Al2 C2 La5 Ti1 (space group I4/mmm); GGA-PBEsol (remark: doubtful: the cell and its end members may not have kept one structure); mixing enthalpy with respect to Pm-3m Ti3AlC and Pm-3m La3AlC: 81.25 meV/atom
C2 Hf1 Sc1 (space group P6_3/mmc); GGA-PBEsol; electronic DOS in a window of about ±0.2 eV centered on the Fermi energy: 0.472 states/eV per atom; Hill-averaged shear modulus G_H: 110.7 GPa; modulus of elasticity (Hill average): 280.1 GPa; C11: 332.0 GPa; C12: 119.9 GPa; C13: 154.5 GPa
Al2 Ga1 N3 (space group P-3m1), at a pressure of 8 GPa; GGA-PBEsol; lowest zone-center optical phonon frequency (negative if imaginary): 181.3 cm⁻¹; lattice thermal conductivity (κ_xx + κ_yy + κ_zz)/3 at 300 K: 26.89 W m⁻¹ K⁻¹; phonon thermal conductivity perpendicular to the c-axis at 300 K: 28.74 W m⁻¹ K⁻¹; κ_ph ∥ c at 300 K: 23.19 W m⁻¹ K⁻¹; direction-averaged lattice contribution to the thermal conductivity at 300 K with every element isotopically pure: 27.11 W m⁻¹ K⁻¹
Co4 Nb1 Sc1 (space group F-43m), -1% isotropic strain within the (110) plane; HSE; lowest zone-center optical phonon frequency (negative if imaginary): 43.36 cm⁻¹
Sc3N2 (space group P-3m1); PET-OMAD-S (machine-learned potential); B_0: 125 GPa
Zr2VN (space group Immm); r²SCAN; room-temperature resistivity: 61.6 μΩ·cm
LiYSe2 (space group P4/mmm), on the lattice of LiYS2; HSE; computed VBM–CBM gap: 0.69 eV
Ta5Pt (space group C2/m), +1.5% biaxial strain in the (100) plane, other dimensions held; EAM (force field); elastic strain energy: 9.957 meV/atom; direction-averaged in-plane stress σ_ip (positive for tension): 5.818 GPa
S1 Sc1 Se1 Tl1 (space group P-6m2); r²SCAN+rVV10; computed E_g^dir: 1.697 eV
Ca1 Se2 (space group C2/m); GGA-PBEsol; formation energy: -1.20 eV atom⁻¹
Al2 Cu4 Nb1 Ti1 (space group Pmm2); r²SCAN; electronic DOS in a window of about ±0.2 eV centered on the Fermi energy: 0.679 states/eV per atom
ordered SrS0.5Se0.5 (space group R3m); GGA-PBEsol; lowest zone-center optical phonon frequency (negative if imaginary): 94.89 cm⁻¹; lattice thermal conductivity (κ_xx + κ_yy + κ_zz)/3 at 300 K: 4.609 W m⁻¹ K⁻¹; phonon thermal conductivity perpendicular to the c-axis at 300 K: 4.804 W m⁻¹ K⁻¹; κ_ph ∥ c at 300 K: 4.220 W m⁻¹ K⁻¹; direction-averaged lattice contribution to the thermal conductivity at 300 K with every element isotopically pure: 4.688 W m⁻¹ K⁻¹
KTaF6 (potassium hexafluorotantalate) (space group Fm-3m); GGA-PBEsol (remark: without LO-TO splitting); highest phonon wavenumber at q = 0 (without LO–TO splitting): 688 cm⁻¹
FeRuRhGe (space group F-43m); PBEsol+DMFT; largest persistent d-electron local moment in the paramagnet: 2.821 Bohr magnetons; largest equal-time local magnetic moment of any d shell: 2.967 Bohr magnetons
C4 Ge1 Si3 Sn2 (space group R3m), at a pressure of 6 GPa; DFT-LDA; cell volume per atom: 13.4 Å^3/atom
Sn2PbGeSe2Te2 (space group Pm); B3LYP; computed VBM–CBM gap: 0.89 eV
Ag6 As1 P1 S8 (space group Pm), ε_[100] = -0.8%, uniaxial; HSE; computed E_g^dir: 1.834 eV; elastic strain energy: 0.258 meV/atom; uniaxial stress (tension positive): -0.449 GPa
AlB2P3 (space group P3m1); HSE; computed VBM–CBM gap: 0.82 eV
Al2 Cs2 P2 S1 (space group C2/m), -2% isotropic strain within the (001) plane; r²SCAN; lowest zone-center optical phonon frequency (negative if imaginary): 51.16 cm⁻¹
Cd1 O6 Pb1 Te1 (space group P312); GGA-PBEsol; formation energy: -1.01 eV atom⁻¹
rock salt aluminum nitride, -3% biaxial strain parallel to (110), zero out-of-plane strain; SG4; elastic strain energy: 35.68 meV/atom; direction-averaged in-plane stress σ_ip (positive for tension): -24.46 GPa
Cr2 N1 Ta1 (space group Cmmm); GGA-PBEsol; formation energy: -0.50 eV atom⁻¹
Ba1 Ge2 La1 Si2 (space group P-3m1); SCAN+rVV10; electronic DOS in a window of about ±0.2 eV centered on the Fermi energy: 0.446 states/eV per atom
CuInSe2 (space group P-4m2); r²SCAN (remark: without LO-TO splitting); highest phonon wavenumber at q = 0 (without LO–TO splitting): 208 cm⁻¹ [experiment: CuInSe2 (I-42d): highest zone-centre phonon = 212 cm⁻¹ (unpolarised far-infrared reflectivity)]